Calculated properties

Calculations on the (100) face of Ta-Mo compound Ta₅Mo₂ (I4/mmm) (8.1 Å thick layer) with DFT-r2SCAN yield a work function Φ of 3.84 eV.
Calculations on the (11-20) surface of NaLiO2 (P63/mmc) (8.2 Å film) with r²SCAN+D4 yield an ionization potential of 3.88 eV.
Calculations on the (10-10) surface of La3NiSn (P63/mmc) (12.8 Å film) with r²SCAN+rVV10 yield a work function Φ of 3.14 eV.
With r²SCAN+SOC, we obtain for the (0001) face of yttrium platinum phosphide (Y₂Pt₆P) (R3̄m) (17.0 Å thick layer) a work function Φ of 4.77 eV.
Calculations on the Hf-Ta-Ag compound Hf₂TaAg (Ama2) with PET-OMAD-S (machine-learned potential) yield a Hill shear modulus of 51.39 GPa, a VRH Young's modulus of 136.3 GPa, a maximum zone-centre vibrational frequency of the computational cell of 202.3 cm^-1, a mixing energy relative to Ta₃Ag and Hf₃Ag in the Pm3̄n structure of 15.81 meV per atom, a VRH Poisson's ratio of 0.327 and a vL (polycrystal) of 3.765 km s⁻¹.
With DFT-r2SCAN, we obtain for a substitutional Cd impurity at the Nb site in niobium telluride (Nb₃Te₄) (P6₃/m) (1 out of 18) a lattice constant a of 10.82 angstrom, a unit cell dimension c of 3.720 angstrom, an average bond length at the dopant site (8 nearest neighbors) of 3.037 angstrom and a change in cell volume per atom of 1.832 %.
With DFT-r2SCAN, we obtain for the Ta-Rh compound TaRh₂ (I4₁/amd) an average volume per atom of 14.9 Å3/atom.
With DFT (LDA), we obtain for a substitutional Cd impurity at the B site (site 2 of 5) in MgB₇ (magnesium heptaboride) (C2/m) (1 out of 56) (remark: doubtful: it includes the strain energy of another functional's geometry) a substitution energy of 6.22 eV.
Calculations on Ti2WNi (P4/mmm) with r²SCAN+rVV10 yield an average volume per atom of 14.6 Å3/atom.
With SOGGA11, we obtain for a substitutional Zn impurity at the Cu site in zirconium rhodium copper silicide (ZrRhCuSi₂) (I4̄m2) (1 out of 5) a density of states N(E) averaged over approximately EF ± 0.4 eV of 0.463 states/eV per atom.
With DFT-r2SCAN, we obtain for the (101̄1) face of ytterbium silicide (Yb₅Si₃) (P6₃/mcm) (11.9 Å thick layer) a work function Φ of 2.75 eV.
With DFT-r2SCAN, we obtain for MgGeAs2 (I-42d) a lattice constant a of 5.966 angstrom and a unit cell dimension c of 11.09 angstrom.
Calculations on a substitutional Cu impurity at the Pt site in Pt-Ni-Ga compound PtNi₅Ga₂ (I4/mmm) (1 out of 4) with DFT-PBEsol yield a substitution energy of 0.35 eV.
When bulk ZnSnO3 (R-3) is measured, the optical gap is 3.7 eV (at an unstated temperature, by optical absorption). With HISS, we obtain for the (10-11) surface of ilmenite-type ZnSnO3 (R-3) (8.7 Å film) a calculated energy band gap of 3.87 eV.
With AK13, we obtain for a neutral vacancy on the Zn sublattice (site 2 of 2) in ordered Mg₀.₅Zn₀.₅O (Cmmm) (24-atom simulation cell) (remark: doubtful) a total spin moment ms of the cell of 0.260 Bohr magnetons and a highest spin moment of any atom of 0.192 Bohr magnetons.
With CHGNet 0.3.0 (machine-learned potential), we obtain for thallium chromium fluoride (Tl₂CrF₆) (P3̄m1) a lowest zone-center optical phonon frequency (negative if imaginary) of 20.89 cm^-1.
Calculations on the (010) surface of MoCr (Cmmm) (12.8 Å film) with optB86b-vdW yield a work function Φ of 4.75 eV.
With DFT-r2SCAN, we obtain for Zr₈C₃N₂(110) surface (C2/m) (5.6 Å thick layer) a ⟨dNN⟩ of 2.192 angstrom, a film thickness t from the outermost nuclear positions of 4.006 angstrom and a shortest interatomic distance of 2.124 angstrom.
With optB88-vdW, we obtain for a substitutional Pt impurity at the Au site in Co-Au-Sn compound CoAuSn₆ (R3̄) (1 out of 4) a density of states N(E) averaged over approximately EF ± 0.4 eV of 0.572 states/eV per atom.
With DFT-HSE06, we obtain for a substitutional Al impurity at the Ge site (next to 8 Pd and 1 Zr) in zirconium palladium germanide (ZrPd₃Ge₂) (Pmc2₁) (1 out of 8) a substitution energy of -0.69 eV.
With PBEsol+U, we obtain for the (010) face of iron bismuth tin oxide (FeBi₂SnO₆) (P2₁/c) (6.0 Å thick layer) an electron affinity of 3.40 eV.
With HSEsol, we obtain for ordered TiTa₀.₅Nb₀.₅N₂(100) surface (I4/mmm) (10.8 Å thick layer) a calculated energy band gap of 0.00 eV.
Calculations on ordered GeS₀.₄Se₀.₂Te₀.₄(010) surface (Cm) (5.9 Å thick layer) with WC yield an electron affinity of 4.40 eV.
Calculations on FeAuZn (P4/nmm) with DFT-HSE06 yield a net magnetization of 0.95 Bohr magnetons per atom.
Calculations on Cu2B2S2TeSe (C2) with DFT-PBEsol yield a bulk modulus of 103 GPa.
With r²SCAN+rVV10, we obtain for Rh substituting for Ta in LaTaO4 (Cmc21) (25% Rh) a calculated energy separation between the highest filled and lowest empty states of 0.576 eV.
With DFT-HSE06, we obtain for a neutral vacancy on the C sublattice (next to 2 Si and 2 Ta) in TaSiC₂ (P4̄m2) (32-atom simulation cell) a density of states N(E) averaged over approximately EF ± 0.4 eV of 0.250 states/eV per atom.
Calculations on the Sc-Hf-Rh-Zn compound ScHfRhZn (P4mm) with DFT-r2SCAN yield a lattice constant a of 3.262 angstrom, a unit cell dimension c of 6.606 angstrom, a volumetric mass density of 9.257 g cm⁻³, a ⟨dNN⟩ of 2.812 angstrom and a shortest interatomic distance of 2.766 angstrom.
Calculations on the La-Pt-Al-Sn compound La₇Pt₂₈Al₁₉Sn₂ (P1) (short dopant–dopant distance) with r²SCAN-L yield a density of states N(E) averaged over approximately EF ± 0.4 eV of 0.306 states/eV per atom.
Calculations on the (110) face of Nb-Au compound Nb₃Au₂ (I4/mmm) (9.5 Å thick layer) with DFT-HSE06 (remark: doubtful: it includes the strain energy of another functional's geometry) yield an E_surf of 1.85 J/m².
With DFT-PBEsol, we obtain for SnPb₃GeSi (Cm) an average volume per atom of 32.6 Å3/atom.
With DFT-HSE06, we obtain for the (110) face of Co-Pt-Ni compound Co₄PtNi (Pmm2) (6.2 Å thick layer) a net magnetization of 1.58 Bohr magnetons per atom.